DFT results

According to HSE06, monoclinic PbCd2ZnSe4 (010) (space group Cm, no. 8) (4.2 Å film) has an electron affinity of 2.7 eV.
At the r2SCAN level, monoclinic Sr2Bi2O2S3 (010) (space group C2/m, no. 12) (5.9 Å film) shows an electron affinity of 3.5 eV.
According to HSE12s, a nanosheet of monoclinic In5Ga3Te4Se4 (space group Cm, no. 8) (1 layer) (remark: doubtful) has an electron affinity of 4.0 eV.
At the r2SCAN level, tetragonal GaAl4Sb5 (100) (space group I-4m2, no. 119) (8.7 Å film) shows an electron affinity of 4.0 eV.
According to rev-vdW-DF2, a sheet of BiSb3SeTe5 (space group Cm) (1 layer) (remark: doubtful) has an electron affinity of 4.5 eV.
According to HSE06+D3, a nanosheet of triclinic Sb2SeTe2 (space group P-1, no. 2) (2 layers) has an electron affinity of 4.4 eV.
According to HSE06, monoclinic LiSeAsS (010) (space group Cm, no. 8) (7.9 Å film) has an electron affinity of 4.4 eV.
According to PBEsol, monoclinic Tl2Se5 (110) (space group C2/m, no. 12) (12.3 Å film) (remark: doubtful: this method may have relaxed the cell to another structure than the given one) has an electron affinity of 3.9 eV.
At the PBEsol level, orthorhombic Cd2HgSe2Te (100) (space group Imm2, no. 44) (11.0 Å film) shows an electron affinity of 4.5 eV.
At the r2SCAN level, a (010)-oriented slab of Ca2PbSnO6 (about 12 Å thick (on the ordered crystal's own axes), with S for the outermost O) shows an electron affinity of 5.6 eV.
According to HSEsol+SOC, monoclinic Ga4AlP3Sb2 (010) (space group Cm, no. 8) (4.0 Å film) has an electron affinity of 3.5 eV.
At the SOGGA level, orthorhombic MgZn2S2Se (010) (space group Imm2, no. 44) (11.8 Å film) shows an electron affinity of 3.7 eV.
At the r2SCAN level, tetragonal Cu3InSe4 (100) (space group I-42m, no. 121) (5.6 Å film) shows an electron affinity of 4.3 eV.
According to HSE03, trigonal InGa3N2As2 (11-20) (space group P3m1, no. 156) (9.1 Å film) has an electron affinity of 4.3 eV.
According to HSE12, a nanosheet of hexagonal ZrSe2 (zirconium(IV) selenide) (space group P63mc, no. 186) (4 layers) (remark: doubtful) has an electron affinity of 5.0 eV. In experiments on ZrSe2 (P-3m1), the electron affinity is 5.02 eV ((001) face, photoemission threshold minus known band gap).
According to WC, a nanosheet of Mo5S7SeTe2 (remark: doubtful) has an electron affinity of 4.2 eV.
At the HSE06 level, the (010) surface of In3AsS3 (space group Cm) (6.1 Å film) shows an electron affinity of 4.2 eV.
According to optB86b-vdW, the (110) surface of carbon nitride imide (HC2N3) (7.7 Å film) has an electron affinity of 3.6 eV.
At the optB88-vdW level, a sheet of Zr4SnSe10 (space group C2/m) (2 layers) shows an electron affinity of 5.7 eV.
At the PBEsol level, orthorhombic Ba2PbF6 (001) (space group Immm, no. 71) (6.4 Å film) shows an electron affinity of 0.6 eV.
According to rev-vdW-DF2, a nanosheet of orthorhombic HgSe (mercury(II) selenide) (space group Pnma, no. 62) (3 layers) has an electron affinity of 4.7 eV.
At the r2SCAN level, a sheet of Hf4ZrS8Te2 (space group C2/m) (2 layers) shows an electron affinity of 5.0 eV.
According to HSE06, the (001) surface of cubic CaTiF6 (calcium fluorotitanate) (space group Fm-3m, no. 225) (4.1 Å film) has an electron affinity of 3.7 eV.
According to LDA, the (100) surface of tetragonal AgCl (silver monochloride) (space group P42/mnm, no. 136) (14.1 Å film) has an electron affinity of 5.4 eV. In the lab, AgCl (Fm-3m) shows an electron affinity of 3 eV.